{"compound": "cubic cesium lead chloride", "space_group": "Pm3̄m", "method": "r²SCAN+rVV10", "magnetic moment per atom [Bohr magnetons per atom]": 0.00}
{"compound": "Br1 Na3 O4 W1", "space_group": "P4/nmm", "method": "r2SCAN", "magnetic moment per atom [Bohr magnetons per atom]": 0.00}
{"compound": "Ag1 Al5 S8", "space_group": "P4₃32", "method": "r²SCAN+rVV10", "magnetic moment per atom [Bohr magnetons per atom]": 0.00}
{"compound": "scandium niobate", "space_group": "P4̄2₁m", "method": "r2SCAN", "magnetic moment per atom [Bohr magnetons per atom]": 0.00}
{"compound": "half-Heusler ZrIrAs", "method": "r²SCAN+rVV10", "magnetic moment per atom [Bohr magnetons per atom]": 0.00}
{"compound": "Sb2O3", "space_group": "Pccn", "method": "r2SCAN", "magnetic moment per atom [Bohr magnetons per atom]": 0.00}
{"compound": "Li4CaCdO4", "space_group": "P-3m1", "method": "r2SCAN", "magnetic moment per atom [Bohr magnetons per atom]": 0.00}
{"compound": "O4 Pr4 S3", "space_group": "Amm2", "method": "HSE06", "remark": "4f moments left out", "magnetic moment per atom [Bohr magnetons per atom]": 0.00}
{"compound": "A-site-ordered perovskite BaLaCo2O6", "space_group": "P4/mmm", "measured": "saturation moment per atom 0.4 μB (5 K, SQUID magnetometry)", "method": "r²SCAN+U", "magnetic moment per atom [Bohr magnetons per atom]": 0.00}
{"compound": "rutile FeF2", "space_group": "P42/mnm", "measured": "FeF2 (amorphous): saturation moment per atom 1.3 μB (film, approximate; saturated at high field, below 21 K, magnetization)", "method": "r2SCAN", "magnetic moment per atom [Bohr magnetons per atom]": 0.00}
{"compound": "Ge3 Nb3 V2", "space_group": "P6₃/mcm", "method": "r2SCAN", "remark": "the magnetic order is undecided", "magnetic moment per atom [Bohr magnetons per atom]": 0.05}
{"compound": "Ba1 Cs2 O8 W2", "space_group": "R3̄m", "method": "PBEsol", "magnetic moment per atom [Bohr magnetons per atom]": 0.00}
{"compound": "Hf2 In1 Mn1 Pb2", "space_group": "P4/mmm", "method": "r2SCAN", "remark": "the magnetic order is undecided", "magnetic moment per atom [Bohr magnetons per atom]": 0.00}
{"compound": "magnesium sulfate", "space_group": "R3̄c", "method": "r2SCAN", "magnetic moment per atom [Bohr magnetons per atom]": 0.00}
{"compound": "Ir1 Li1 Se2", "space_group": "Pnma", "method": "r2SCAN", "magnetic moment per atom [Bohr magnetons per atom]": 0.00}
{"compound": "NaIrSe2", "space_group": "R-3m", "method": "r2SCAN", "magnetic moment per atom [Bohr magnetons per atom]": 0.00}